Computed values

compound & symmetry & functional & remark & result & measured \\
\hline
rock-salt HfC & Fm-3m & PBEsol & - & highest zone-centre vibration of the computed cell 586.9 cm⁻¹; Poisson's ratio (Hill average) 0.199; longitudinal speed of sound in a polycrystal 6.290 km/s; transverse speed of sound in a polycrystal 3.856 km/s; elastic Debye temperature 550.4 K & Poisson's ratio = 0.17 (rock salt), Debye temperature = 552 K (NaCl type, from elastic constants) \\
Li & Im-3m & PBEsol & - & highest zone-centre vibration of the computed cell 337.0 cm⁻¹; Poisson's ratio (Hill average) 0.363 & Poisson's ratio = 0.362 (bcc, 298 K, annealed) \\
orthorhombic ferrous disulfide & - & PBEsol & - & highest zone-centre vibration of the computed cell 481.4 cm⁻¹ & - \\
rock salt sodium bromide & Fm-3m & PBEsol & - & highest zone-centre vibration of the computed cell 157.5 cm⁻¹; Poisson's ratio (Hill average) 0.264; longitudinal speed of sound in a polycrystal 3.458 km/s; transverse speed of sound in a polycrystal 1.958 km/s; elastic Debye temperature 218.9 K & Poisson's ratio = 0.264 (isotropic average of measured elastic constants), longitudinal speed of sound = 3.355 km/s (rock salt, 295 K, Hill average of single-crystal elastic constants, ultrasonic pulse), transverse speed of sound = 1.885 km/s (298 K), Debye temperature = 224 K (NaCl structure, 298 K, from elastic constants) \\
PbGeO4 & I4_1md & PBEsol & - & highest zone-centre vibration of the computed cell 729.4 cm⁻¹ & - \\
LiZn3 & P6_3/mmc & PBE & - & highest zone-centre vibration of the computed cell 365.4 cm⁻¹ & - \\
ordered Ba0.25Sr0.75O & Pm-3m & PBEsol & doubtful & highest zone-centre vibration of the computed cell 291.4 cm⁻¹; energy of mixing from SrO and BaO in the Fm-3m structure 35.31 meV/atom & - \\
aluminium antimonide (AlSb) & F-43m & PBEsol & - & highest zone-centre vibration of the computed cell 336.1 cm⁻¹ & - \\
ordered AlSb0.75P0.25 & P-43m & PBEsol & - & highest zone-centre vibration of the computed cell 362.9 cm⁻¹; energy of mixing from AlP and AlSb in the F-43m structure 47.25 meV/atom & - \\
Ca2SO & P4/mmm & PBEsol & - & highest zone-centre vibration of the computed cell 367.7 cm⁻¹ & - \\
fluorite-type niobium dihydride & Fm-3m & PBE & - & highest zone-centre vibration of the computed cell 1334 cm⁻¹; Poisson's ratio (Hill average) 0.306; longitudinal speed of sound in a polycrystal 6.593 km/s; transverse speed of sound in a polycrystal 3.487 km/s; elastic Debye temperature 580.4 K & - \\
Li3La & Pm-3m & PET-OMAD-S (machine-learned potential) & - & highest zone-centre vibration of the computed cell 272.5 cm⁻¹ & - \\
BaPbSe2 & P4/mmm & PBEsol & doubtful & highest zone-centre vibration of the computed cell 154.8 cm⁻¹ & - \\
Na7LiO4 & P-43m & PET-OMAD-S (machine-learned potential) & - & highest zone-centre vibration of the computed cell 373.9 cm⁻¹ & - \\
MgZnO2 & P4/mmm & PBEsol & - & highest zone-centre vibration of the computed cell 495.7 cm⁻¹; energy of mixing from MgO and ZnO in the Fm-3m structure -7.574 meV/atom & - \\
Mg3ZnF8 & Immm & PET-OMAD-S (machine-learned potential) & - & highest zone-centre vibration of the computed cell 505.3 cm⁻¹; energy of mixing from MgF2 and ZnF2 in the P42/mnm structure 2.093 meV/atom & - \\
rock salt calcium monosulfide & Fm-3m & PBEsol & - & highest zone-centre vibration of the computed cell 254.8 cm⁻¹ & - \\
bcc molybdenum & - & PBEsol & - & highest zone-centre vibration of the computed cell 214.7 cm⁻¹; Poisson's ratio (Hill average) 0.306; longitudinal speed of sound in a polycrystal 6.572 km/s; transverse speed of sound in a polycrystal 3.476 km/s; elastic Debye temperature 465.4 K & Poisson's ratio = 0.3, longitudinal speed of sound = 6.286 km/s (sample density 10.09 g/cm3), transverse speed of sound = 3.4 km/s (293 K), Debye temperature = 450 K (bcc) \\
fcc metallic silver & - & PBEsol & - & highest zone-centre vibration of the computed cell 174.6 cm⁻¹; Poisson's ratio (Hill average) 0.364; longitudinal speed of sound in a polycrystal 3.914 km/s; transverse speed of sound in a polycrystal 1.810 km/s; elastic Debye temperature 237.7 K & Poisson's ratio = 0.38 (bulk), longitudinal speed of sound = 3.77 km/s (cubic, 0 K), transverse speed of sound = 1610 m/s, or 1.61 km/s (298 K), Debye temperature = 215 K (representative value) \\
rock salt potassium bromide & Fm-3m & PBE & - & highest zone-centre vibration of the computed cell 111.1 cm⁻¹; Poisson's ratio (Hill average) 0.267; longitudinal speed of sound in a polycrystal 2.999 km/s; transverse speed of sound in a polycrystal 1.691 km/s; elastic Debye temperature 166.9 K & Poisson's ratio = 0.283 (rock salt, 298 K, Hill average of single-crystal constants, ultrasonic pulse), longitudinal speed of sound = 3.08 km/s (at 298 K), transverse speed of sound = 1.696 km/s (rock salt, single crystal, 300 K, Hill average of single-crystal constants, ultrasonic pulse), Debye temperature = 174 K (calorimetric, limit T to 0 K) \\
ordered K1.25Na0.75O & P-43m & PBEsol & - & highest zone-centre vibration of the computed cell 350.1 cm⁻¹ & - \\
ordered Sr0.75Ca0.25O & Pm-3m & PBEsol & - & highest zone-centre vibration of the computed cell 338.1 cm⁻¹; energy of mixing from SrO and CaO in the Fm-3m structure 34.89 meV/atom & - \\
Na3LiO2 & Pn-3m & PET-OMAD-S (machine-learned potential) & - & highest zone-centre vibration of the computed cell 393.2 cm⁻¹ & - \\
AlB3N4 & P6_3mc & PBEsol & - & highest zone-centre vibration of the computed cell 1046 cm⁻¹; energy of mixing from AlN and BN in the P63mc structure 218.5 meV/atom & - \\
smithsonite (zinc(II) carbonate) & R-3c & PBE & - & highest zone-centre vibration of the computed cell 1370 cm⁻¹ & - \\
TiFe & Pm-3m & PBEsol & - & highest zone-centre vibration of the computed cell 314.7 cm⁻¹; Poisson's ratio (Hill average) 0.290; longitudinal speed of sound in a polycrystal 7.064 km/s; transverse speed of sound in a polycrystal 3.840 km/s; elastic Debye temperature 551.8 K & Debye temperature = 529 K (CsCl type, Mossbauer lattice temperature from 78-295 K slope, bare Fe atom mass assumed, 57Fe Mossbauer recoil-free fraction) \\
rock-salt TiN & Fm-3m & PBEsol & - & highest zone-centre vibration of the computed cell 566.2 cm⁻¹; Poisson's ratio (Hill average) 0.222; longitudinal speed of sound in a polycrystal 10.21 km/s; transverse speed of sound in a polycrystal 6.102 km/s; elastic Debye temperature 956.4 K & Poisson's ratio = 0.25, longitudinal speed of sound = 9.4 km/s (Brillouin scattering), transverse speed of sound = 5.72 km/s (Brillouin scattering), Debye temperature = 636 K (B1, calorimetric, computed per mole of metal atoms, not per mole of all atoms, low-temperature specific heat) \\
sodium hydride (NaH) & Fm-3m & PBEsol & - & highest zone-centre vibration of the computed cell 840.2 cm⁻¹; Poisson's ratio (Hill average) 0.170; longitudinal speed of sound in a polycrystal 5.951 km/s; transverse speed of sound in a polycrystal 3.752 km/s; elastic Debye temperature 513.2 K & - \\
AlB3P4 & P-43m & PBEsol & - & highest zone-centre vibration of the computed cell 698.0 cm⁻¹; energy of mixing from BP and AlP in the F-43m structure 258.6 meV/atom & - \\
Li8TeO3 & Pm-3m & PET-MAD-S 1.6 (machine-learned potential) & - & highest zone-centre vibration of the computed cell 725.1 cm⁻¹ & - \\
B2PN & P-4m2 & PBEsol & - & highest zone-centre vibration of the computed cell 997.0 cm⁻¹; energy of mixing from BP and BN in the F-43m structure 529.8 meV/atom & - \\
ordered Mg0.25Zn0.75F2 & Immm & PET-OMAD-S (machine-learned potential) & - & highest zone-centre vibration of the computed cell 503.3 cm⁻¹; energy of mixing from MgF2 and ZnF2 in the P42/mnm structure 2.073 meV/atom & - \\